First-principles data

Within HSE06, AgAl2AuO4 in P-6m2, hexagonal is found to have a calculated bandgap energy of 1.6 eV.
InS (indium monosulfide) in I4/mcm, tetragonal was studied in HISS, where its calculated bandgap energy equals 0.9 eV. In experiments on InS (Pnnm), the band gap is 1.9 eV (single crystal, 300 K, optical measurements).
SrY2O4 (strontium yttrium oxide) in Fd-3m, cubic was studied in LAK, where its calculated bandgap energy equals 4.3 eV. In experiments on SrY2O4 (Pnma), the band gap is 6.1 eV (vacuum-ultraviolet reflectance).
The (11-20) surface of NaMgCuF6 in P312 (5.1 Å film) was studied in HISS (remark: doubtful: the run may have ended in a false, metastable or unconverged electronic or spin state), where its calculated bandgap energy equals 3.3 eV.
Within HSE06, KO3Tc (0 0 1) in P21/m, monoclinic (film 6.5 angstroms in thickness) is found to have a calculated bandgap energy of 2.7 eV.
Within HSE06, BeCdSe2 (1 0 0) in Pna21, orthorhombic (film 13.5 angstroms in thickness) is found to have a calculated bandgap energy of 2.9 eV.
Sb2Te3 (antimony telluride) in C2/m, monoclinic was studied in r2SCAN+D3(BJ), where its calculated bandgap energy equals 0.3 eV. Experiment gives Sb2Te3 (tetradymite, R-3m) a band gap of 0.3 eV (298 K).
Within LDA, AsGa2N (11-20) in R3m, rhombohedral (film 3.6 angstroms in thickness) is found to have a calculated bandgap energy of 2.0 eV.